Calculated properties

With r²SCAN, we obtain for SrCuTiH6 in F-43m a N(E) within ~0.2 eV of EF of 0.774 states/eV per atom, a DOS spin polarization near EF of 95.66 % and a maximum local spin moment of 0.791 μ_B.
Calculations on BiSc4Se3 in Pmmm, #47 (-1.2% uniaxial strain along [010]) with HSE yield a N(E) within ~0.2 eV of EF of 0.444 states/eV per atom, an energy relative to the unstrained structure of 1.960 meV per atom and a tension-positive uniaxial stress of -2.473 GPa.
With DFT-LDA, we obtain for C3H3BrN2Se3 in P2_1/m, #11 an average electron effective mass of 1.64 m_0.
Calculations on NiSb4Te7 in P-3m1, #164 with r2SCAN+rVV10 yield a volume of 30.0 Å³/atom.
With HSE, we obtain for Mn4Se3S in P-43m (remark: not the ground state) a maximum local spin moment of 4.525 μ_B.
With PET-OMat-S (machine-learned potential), we obtain for CuSr2O2Cl2 in I4/mmm, #139 a volume of 18.3 Å³/atom. When it is measured, the volume is 17.63 Å³/atom (diffraction).
With HSE, we obtain for Ni2PtCoSi4 in I4mm, #107 a N(E) within ~0.2 eV of EF of 0.190 states/eV per atom.
With SevenNet-l3i5 (machine-learned potential), we obtain for GaAgLiBO4 in I-4, #82 a frequency of the lowest Γ-point optical mode (negative values denote imaginary frequencies) of 87.09 1/cm.